| Crystal | Symmetry | Case | Functional | Remark | Calculated electronic band gap [eV] | measured |
|---|---|---|---|---|---|---|
| L11 CoPt | - | - | DFT-PBEsol | - | 0.00 | CoPt (phase not stated): band gap 0 eV (metallic, no gap) |
| B6N5P | R3 | - | GW (G0W0@PBEsol) | - | 4.86 | - |
| ordered GaSe0.5S0.5 | - | sheet, +1% equibiaxial in-plane strain | HSE06@PBE | - | 2.62 | - |
| InGaSe2 | I222 | +1% uniaxial strain along [010] | DFT-PBEsol | - | 0.00 | - |
| Al2As6Ga3In | P31m | (0001) plane strained biaxially by -0.8% | HSE06@PBE | - | 1.25 | - |
| NiCu3 | Cmmm | - | DFT (r2SCAN) | - | 0.00 | Cu0.75Ni0.25 (alloy, Fm-3m): band gap 0 eV (metallic, no gap) |
| Pt6GeSi2 | P31m | at 8 GPa | DFT-PBEsol | - | 0.00 | - |
| cubic potassium cadmium fluoride | - | at a pressure of 6 GPa | DFT (r2SCAN) | - | 3.85 | - |
| MoO3 | Pm-3m | - | HSEsol | doubtful: the step to a band edge, which was taken from another method's bands, may not hold here | 0.75 | MoO3 (orthorhombic alpha-MoO3, Pnma): band gap 3.2 eV |
| ordered WS1.5Se0.5 | Pmm2 | +1% [001] uniaxial strain | HSE06@PBE | - | 1.31 | - |
| ordered Mg0.75Zn0.25O | Cmmm | +1.5% [100] uniaxial strain | HSE06@PBE | - | 4.91 | - |
| BaMg2P2 | P-3m1 | - | GW (G0W0@PBEsol) | - | 1.88 | - |
| cubic SrF2 | Fm-3m | +1.2% biaxial strain in the (110) plane | HSE06@PBE | - | 9.00 | - |
| Co3Rh | P-6m2 | at a pressure of 20 GPa | DFT-PBEsol | - | 0.00 | - |
| ordered Sc0.5Al0.5N | P4/mmm | - | GW (G0W0@PBE) | - | 1.82 | - |
| Cd3SeTe2 | P3m1 | -1% uniaxial strain along [0001] | HSE06@PBE | - | 0.95 | - |
| Cs2I3Rb | I4/mmm | - | GW (G0W0@PBE) | - | 6.07 | - |
| ordered Hg0.5Zn0.5Se | P3m1 | +1.6% biaxial (10-10) strain at constant perpendicular cell length | DFT (LDA) | doubtful: the gap is so narrow that the bands may be crossed or inverted | 0.02 | - |
| LaSc2AlN4 | P2/m | - | DFT-PBEsol | doubtful: the gap is so narrow that the bands may be crossed or inverted | 0.08 | - |
| LuO3Sc | P3m1 | -3% [1-100] uniaxial strain | hybrid DFT (HSE06) | - | 5.47 | - |
| rock-salt silver(I) bromide | - | - | WC | - | 0.49 | band gap 2.81 eV |
| spinel zinc gallate | - | +3% [111] uniaxial strain | DFT-PBEsol | - | 2.33 | - |
| Ba2O6SnZr | Fm-3m | (001) plane strained biaxially by -1% | HSE06@PBE | - | 5.68 | unstrained BaZr0.5Sn0.5O3 (alloy, Pm-3m): band gap 4.2 eV (UV-vis diffuse reflectance at room temperature) |
| ordered Cd0.5Zn0.5S | P3m1 | - | GLLB-SC | - | 2.72 | - |
| ordered Ta0.75Nb0.25C | Fmmm | - | DFT (r2SCAN) | - | 0.00 | - |
| BiHf2KO6 | Pmm2 | -1.5% [010] uniaxial strain | PW91 | - | 3.45 | - |
| NbO5Ta | Pmm2 | - | DFT (r2SCAN) | - | 2.44 | - |
| chalcopyrite AGS | - | starting from the I-42d structure | PW91 | - | 0.87 | band gap 2.64 eV (300 K, direct, absorption) |
| CuSbCl4 | P2/m | on the lattice of CuSbBr4 | vdW-DF2 | - | 0.46 | - |
| rhombohedral aluminium carbide | - | (0001) plane strained biaxially by +3% | hybrid DFT (HSE06) | - | 2.10 | unstrained Al4C3 (R-3m): band gap 3.0 eV (approximate value) |
| F3LiZn | Cmcm | at a pressure of 16 GPa | WC | - | 4.66 | - |
| BiSbSr4 | Fmm2 | - | rev-vdW-DF2 | - | 0.00 | - |